DFT results

| Compound | Space group | System | Method | Remark | Result | measured |
|---|---|---|---|---|---|---|
| tetragonal InSc₂YN₄ | I-4m2, No. 119 | - | PBEsol on HSE06 bands + SOC | - | basal-plane μp at room temperature 162.1 cm2/V·s; 300 K hole mobility along the crystallographic c axis 9.265 cm2/V·s; average hole mobility in the strained plane at room temperature 162.1 cm2/V·s; hole mobility perpendicular to the strained plane at room temperature 9.265 cm2/V·s | - |
| tetragonal ordered In₀.₅Ga₀.₅Bi | P-4m2, No. 115 | keeping the InGaSb₂ lattice | r2SCAN | - | average nearest-neighbor distance 2.718 Å; average of the 4 shortest interatomic distances from the Bi site 2.750 Å | - |
| orthorhombic Sn₂ScLa₂ | Immm, No. 71 | keeping the La₂ScGe₂ lattice | r2SCAN | - | average nearest-neighbor distance 2.975 Å; average of the 3 shortest interatomic distances from the Sn site 2.769 Å | - |
| monoclinic AgSr₆N | C2/m, No. 12 | - | HSE06 | - | electronic density of states near the Fermi level (within about 0.2 eV) 0.662 states/eV per atom; G_VRH 8.91 GPa; VRH Young's modulus 22.86 GPa; Poisson's ratio (Hill) 0.282; vL (polycrystal) 2.986 km s⁻¹; transverse wave speed cT in a polycrystalline solid 1.644 km s⁻¹ | - |
| BaZnCd | C2/m | - | PBEsol | - | volume 27 Å³/atom | - |
| rhombohedral ordered Sn₀.₄Ge₀.₆Se₀.₂Te₀.₈ | R3m, No. 160 | biaxial ε∥ = -0.8%, (11-20) plane | r²SCAN+rVV10 | - | perpendicular strain ε⊥ along the (11-20) normal 0.385 % | - |
| tetragonal ordered Ba₀.₂₅Ca₀.₇₅Se | P4/mmm, No. 123 | - | r2SCAN | - | directionally averaged hole effective mass (harmonic mean) 0.451 mₑ | - |
| tetragonal ZrCu₄S₄ | I-42m, No. 121 | - | r2SCAN | - | me* 0.82 mₑ | - |
| orthorhombic AlCu₃NbTi | Amm2, No. 38 | - | r2SCAN | - | density 7.055 g/cc; average nearest-neighbor distance 2.551 Å; lattice parameter a 3.163 Å; b lattice parameter 4.141 Å; unit-cell parameter c 12.88 Å; d_avg (Cu site to first-shell neighbours) 2.797 Å | - |
| rhombohedral magnesium telluride | R-3m, No. 166 | - | r²SCAN+D3(BJ) | - | volume 33 Å³/atom | MgTe (P63mc): volume 33.00 Å³/atom (diffraction) |
| orthorhombic NiZr₃O | Cmcm, No. 63 | biaxial ε∥ = +1.5%, (010) plane | r2SCAN | - | maximum distance from O to its first-shell neighbors 2.343 Å; perpendicular strain ε⊥ along the (010) normal -1.201 % | - |
| cubic BiHgBaNa | F-43m, No. 216 | - | PET-MAD-S 1.6 (machine-learned potential) | - | vL (polycrystal) 2.112 km s⁻¹; transverse wave speed cT in a polycrystalline solid 0.919 km s⁻¹; elastic-constant Debye temperature TD 95.44 K | - |
| tetragonal Cu₂PdY₃ | P4/mmm, No. 123 | - | HSE12 | - | volume 21 Å³/atom | - |
| Y2Ni2GeSi | P-6m2 | - | PET-OMat-S (machine-learned potential) | without LO-TO splitting | highest phonon wavenumber at q = 0 (without LO–TO splitting) 309 cm-1 | - |
| tetragonal Pt₈Mo | I4/mmm, No. 139 | - | PBEsol | without LO-TO splitting | highest phonon wavenumber at q = 0 (without LO–TO splitting) 189 cm-1 | - |
| Sr2AuBiO6 | C2/m | +0.8% biaxial strain in the (010) plane | r2SCAN | - | volume 15 Å³/atom | - |
| Pt2CuAl5 | Pm | on the lattice of Ni2CuAl5 | optB88-vdW | - | calculated Eg 0.0 eV | - |
| orthorhombic strontium stannate | Cmcm, No. 63 | - | HSE06 | - | lowest optical-branch frequency at the BZ center (negative for an imaginary mode) 92.93 cm-1 | - |
| trigonal Al₂Mg₂Se₃Te₂ | P-3m1, No. 164 | - | SCAN | doubtful: it includes the strain energy of another functional's geometry | ΔEf -1.0 eV/atom | - |
| tetragonal PdNiCaSi₂ | I-4m2, No. 119 | - | HSE12s | - | calculated Eg 0.0 eV | - |
| MoPt2-type Pt₂V | Immm, No. 71 | biaxial ε∥ = +2%, (001) plane | PBEsol | - | volume 15 Å³/atom | unstrained Pt2V (Immm): volume 14.39 Å³/atom (diffraction) |
| In3BP4 | Amm2 | - | PBEsol | - | bulk modulus 75 GPa | - |
| tetragonal ordered Cs₀.₂₅Rb₀.₇₅CaAs₀.₅Sb₀.₅ | I4mm, No. 107 | - | r2SCAN | - | static dielectric constant κ 11 | - |
| trigonal Zn₂Ni₂MoTi | P-3m1, No. 164 | - | r2SCAN | - | room-temperature resistivity 28 μΩ-cm | - |
| cubic AgPdYMg | F-43m, No. 216 | - | PET-OMAD-S (machine-learned potential) | - | bulk modulus 81 GPa | - |
| monoclinic ordered BePbP₀.₅As₁.₅ | C2, No. 5 | - | PBEsol | - | electronic density of states near the Fermi level (within about 0.4 eV) 0.095 states/eV per atom | - |
| hexagonal SnPdLa | P-62m, No. 189 | +4.5% [11-20] uniaxial strain, lateral dimensions fixed | rSCAN | - | electronic density of states near the Fermi level (within about 0.2 eV) 0.288 states/eV per atom | - |
| inverse Heusler GaNiCo₂ | - | - | HSEsol | - | magnetization M 0.9 Bohr magnetons per atom | - |
| tetragonal FeMn₂Ti₃ | P4/mmm, No. 123 | biaxial ε∥ = +1.5%, (001) plane | PBEsol | - | lattice parameter a 2.977 Å; unit-cell parameter c 8.736 Å; density 6.636 g/cc; average nearest-neighbor distance 2.559 Å; distance from iron to the closest atom in its first coordination shell 2.558 Å; maximum distance from Fe to its first-shell neighbors 2.558 Å | - |
| orthorhombic Si₅C | Imm2, No. 44 | - | PBEsol | - | maximum distance from Si to its first-shell neighbors 2.344 Å | - |
| W3VSi4 | Pmmm | - | PBEsol | - | lowest optical-branch frequency at the BZ center (negative for an imaginary mode) -135.4 cm-1 | - |
| tetragonal AlZn₂Mo | P4/mmm, No. 123 | - | HISS+SOC | without LO-TO splitting | highest phonon wavenumber at q = 0 (without LO–TO splitting) 340 cm-1 | - |